{"compound": "ordered GeS0.5Te0.5", "space_group": "Cm", "system": "indium on the germanium site (site 4 of 4), site fraction 1/16", "method": "r²SCAN", "remark": "doubtful: it includes the strain energy of another functional's geometry", "energy of substitution [eV]": -0.3}
{"compound": "AlIn4P3As2", "space_group": "R3m", "system": "(11-20) surface, 8.4 Å thick layer", "method": "GGA-PBE", "electron affinity [eV]": 4.0}
{"compound": "Janus PtSSe", "system": "2D form, 3L", "method": "PBE+D3(BJ)", "remark": "doubtful", "mean density of states in a window of roughly ±0.2 eV centred on EF [states/eV per atom]": 0.152}
{"compound": "Ga6P5As", "space_group": "Cm", "system": "neutral Ga vacancy (site 6 of 6), 36-atom cell", "method": "r²SCAN", "remark": "doubtful", "total magnetization of the cell [μ_B]": 0.331, "largest on-site spin moment [μ_B]": 0.038}
{"compound": "In2PBr", "space_group": "Pmn2_1", "method": "PBEsol+D3(BJ)", "heat of formation [eV/atom]": -0.3}
{"compound": "cubic ScN", "system": "(001) surface, 6.8 Å thick layer", "method": "GGA-PBE", "electron affinity [eV]": 3.3}
{"compound": "WMoO6", "space_group": "Pmma", "method": "r²SCAN", "remark": "doubtful: it includes the strain energy of another functional's geometry", "heat of formation [eV/atom]": -2.2}
{"compound": "TiTaRu2", "space_group": "P4/mmm", "system": "(110) surface, 4.4 Å film", "method": "GGA-PBE", "surface energy σ [J/m²]": 2.2}
{"compound": "CaZn2Sb2", "space_group": "P-3m1", "system": "(10-11) surface, 3.5 Å film", "method": "GGA-PBE", "mean nearest-neighbour (NN) spacing [Å]": 2.785, "slab thickness d between the centres of the outermost atoms [Å]": 0.963, "shortest interatomic distance [Å]": 2.679}
{"compound": "GaAlIn2O6", "space_group": "Cm", "system": "neutral oxygen vacancy (site 4 of 6), periodic cell with 30 atoms", "method": "HSE06@PBE", "calculated widest band gap in the vicinity of the Fermi level [eV]": 2.968, "calculated energy gap between occupied and unoccupied states [eV]": 2.968}
{"compound": "ordered Mg0.6Zn0.4O", "space_group": "Immm", "system": "(001) surface, 15.0 Å thick layer", "method": "PBE0@PBE", "electron affinity [eV]": 2.3}
{"compound": "Al4Te2SeS", "system": "2D form", "method": "HSE", "remark": "doubtful", "ionisation energy [eV]": 5.4}
{"compound": "P-AuBr", "system": "2D form, thickness 1 layer", "method": "r2SCAN+D3(BJ)", "cleaving energy [J/m²]": 0.3}
{"compound": "β-HgS", "space_group": "F-43m", "system": "(110) surface, 4.2 Å thick layer", "method": "r2SCAN+rVV10", "calculated energy band gap [eV]": 1.4, "lab value": "HgS (F-43m): optical gap = 0.54 eV (film, absorption edge from transmission and reflection)"}
{"compound": "theta-Al2Cu", "space_group": "I4/mcm", "system": "(101) surface, 5.7 Å film", "method": "PBE+D4", "calculated energy band gap [eV]": 0.0, "lab value": "bulk Al2Cu (Al2Cu type, I4/mcm): band gap = 0 eV (a metal, no gap)"}
{"compound": "BiScSb2Te6", "space_group": "Pm", "system": "2D form, 2L", "method": "PBE+D3(BJ)", "remark": "doubtful", "electron affinity [eV]": 4.9}